orthorhombic Na2SiO3 in Cmc2_1, No. 36, +1% (010) biaxial strain | PET-OMAD-S (machine-learned potential) | strain energy per atom: 0.945 meV per atom | half-trace of the in-plane stress tensor (compression negative): 1.114 GPa
tetragonal PbCaHf2O6 in P4/mmm, No. 123 | MACE-MPA-0 (machine-learned potential) | Hill-averaged shear modulus G_H: 83.45 GPa | Young's modulus (Voigt–Reuss–Hill average): 215.1 GPa | elastic stiffness c11: 332.9 GPa | elastic stiffness c12: 92.91 GPa | elastic stiffness c13: 87.71 GPa | elastic stiffness c33: 325.6 GPa
rhombohedral Cd2AsBr in R3m, No. 160, in the unit cell of Hg2AsBr | LDA | calculated band gap: 0.00 eV
pyrite-type OsSe2 | PET-OMAD-S (machine-learned potential) (remark: without LO-TO splitting) | top zone-centre optical mode: 266 cm-1
θ-TaN, -3% (0001) biaxial strain | PET-MAD-S 1.6 (machine-learned potential) | volume: 10.2 Å³/atom; vs observed: unstrained TaN (P-6m2): volume 10.78 Å³/atom (diffraction)
orthorhombic InAl6P5As2 in Imm2, No. 44 | HSEsol | calculated smallest direct gap: 1.830 eV
NaY3S3TeSe in P-6 | PBEsol | heat of formation: -1.33 eV per atom
tetragonal ordered InP0.5As0.5 in I-42d, No. 122 | PET-MAD-S 1.6 (machine-learned potential) | K_0: 60 GPa
monoclinic ordered PdNi3Ge3.5Si0.5 in Pm, No. 6 | PBEsol | near-Fermi-level density of states (DOS, window half-width ≈ 0.4 eV): 0.302 states/eV per atom
calcite-type GaBO3 in R-3c, -1.5% uniaxial strain along [1-100] | HSE06@PBE | calculated smallest direct gap: 6.106 eV
trigonal ordered Ge0.25Si0.75 in P3m1, No. 156, +1% (10-10) biaxial strain | PBE (remark: without LO-TO splitting) | top zone-centre optical mode: 476 cm-1; vs observed: Ge0.25Si0.75 (diamond-type random alloy, Fd-3m): highest zone-centre phonon 502 cm⁻¹ (film, 300 K, Raman scattering)
Hf4C3N in Cmmm, +3% uniaxial strain along [100] | PBEsol | a: 6.672 Å | lattice constant b: 9.116 Å | length of lattice vector c: 3.215 Å | calculated density: 12.97 g cm⁻³ | ⟨d_NN⟩: 2.278 Å | shortest center-to-vertex distance in the Hf coordination polyhedron: 2.275 Å
monoclinic K4V2O5 in C2/c, No. 15 | r2SCAN | calculated band gap on the k-point mesh, which may exceed the true gap (0 if below 0.1 eV): 0.55 eV
monoclinic ordered In1.5Al0.5NAs in C2, No. 5 | PET-OMAD-S (machine-learned potential) | volume: 19.4 Å³/atom
orthorhombic WPtNi in Imm2, No. 44 | PBE | near-Fermi-level density of states (DOS, window half-width ≈ 0.2 eV): 0.582 states/eV per atom | mean magnitude of the group velocity on the Fermi surface: 4.586 10⁵ m/s
cubic IrSi in F-43m, No. 216, at 12 GPa | RPBE (remark: without LO-TO splitting) | top zone-centre optical mode: 448 cm-1